{"formula": "KNaPH", "sg": "P3m1", "xc": "WC", "computed band gap [eV]": 1.0}
{"formula": "MgZn2O3", "sg": "I4/mmm", "case": "biaxially strained by +1.6% in the (001) plane, cell otherwise fixed", "xc": "rigid-ion Morse (force field)", "energy relative to the unstrained cell [meV/atom]": 5.831, "mean in-plane stress, positive in tension [GPa]": 6.010}
{"formula": "SrMoO4 (strontium molybdate(VI))", "sg": "C2/c", "case": "at the lattice parameters of HgMoO4", "xc": "r2SCAN+D3(BJ)-ATM", "remark": "without LO-TO splitting", "top optical phonon [cm⁻¹]": 894, "lab value": "unstrained SrMoO4 (I41/a): highest zone-centre phonon = 888 cm⁻¹ (spontaneous Raman)"}
{"formula": "BiAlF6", "sg": "R-3", "case": "at p = 16 GPa", "xc": "HSE06", "change in volume [%]": -29.15}
{"formula": "Sc6SbAs2Se3", "sg": "C2/m", "xc": "r²SCAN", "remark": "without LO-TO splitting", "top optical phonon [cm⁻¹]": 295}
{"formula": "SnSi6C", "sg": "P-42m", "case": "-2.4% biaxial strain in the (001) plane", "xc": "HSEsol", "computed band gap [eV]": 0.0}
{"formula": "Ti4InO2S", "sg": "P-6m2", "case": "at the lattice parameters of Ti4InN2S", "xc": "LDA (VWN)", "density of states within about 0.2 eV of the Fermi level [states/eV per atom]": 0.687}
{"formula": "ScAl2N3", "sg": "I-4m2", "xc": "GAM", "static permittivity": 11}